First-principles data

We ran BEEF-vdW on chromium boride (Cr5B3) [I4/mcm] and found that its formation energy is -0.40 eV per atom. As measured, it has a formation enthalpy of -248.9 kJ/mol (tetragonal, 298 K).
When galena (lead sulfide) is calculated with r2SCAN+rVV10, the computed band gap is 0.59 eV. As measured, it has a band gap of 0.4 eV (298 K).
We ran PBE0 on intermetallic TaFe2 [P63/mmc] and found that its formation energy is -0.02 eV per atom. Measurements on it find a formation enthalpy of -13.8 kcal/mol, or -0.199 eV/atom (298 K).
When β-AgI [P63mc] is calculated with MS2, the isotropic shear modulus is 5.48 GPa, the isotropic Young's modulus is 15.5 GPa, the isotropic Poisson's ratio is 0.412, the elastic constant C11 is 36.8 GPa, the elastic constant C12 is 26.6 GPa and the elastic constant C13 is 23.6 GPa. Experimentally, it has a shear modulus of 4.39 GPa (wurtzite, 298 K, Hill average of measured single-crystal constants, ultrasonic pulse), a Young's modulus of 12 GPa (β), a Poisson's ratio of 0.4 (β), a C11 of 29.3 GPa (β, single crystal, 298 K, constant electric field), a C12 of 21.3 GPa (wurtzite, 298 K) and a C13 of 19.6 GPa (wurtzite, 298 K).
We ran PBE+D3 on cubic Laves phase LuIr2 and found that its volume is 17.2 Å³ per atom. Measurements on it find a volume of 17.25 Å³/atom (diffraction).
When beta-K2SO4-type thallium selenate is calculated with revPBE (remark: it relaxed far from the starting structure), the volume is 31.6 Å³ per atom. Measurements on it find a volume of 18.91 Å³/atom (diffraction).
We ran HSE06+D3 on rock-salt strontium sulfide and found that its computed band gap is 3.36 eV. When SrS (Fm-3m) is measured, the band gap is 4.1 eV.
We ran GGA-PBE on antifluorite Mg2Ge [Fm-3m] (remark: of the electrons alone, at long wavelengths) and found that its refractive index is 4.11 and its birefringence is 0.000. In the lab, it shows a refractive index of 3.9 (at 550 nm, approximate value).
We ran rVV10 on strontium gold silicide (SrAuSi3) [I4mm] and found that its lattice constant a is 4.497 Å and its lattice constant c is 9.982 Å. When it is measured, a = 4.409, c = 9.947 Å.
When corundum-type Mg4Ta2O9 [P-3c1] is calculated with AM05, the volume is 10.8 Å³ per atom. In the lab, it shows a volume of 10.82 Å³/atom (diffraction).
We ran mBJ on CsSbSe2 [P21/c] (on the r2SCAN+rVV10 structure) and found that its computed band gap is 1.73 eV.
When phosphorus pentaselenide [P21/c] (structure relaxed with r2SCAN+rVV10) is calculated with r2SCAN0, the computed least direct gap is 2.82 eV.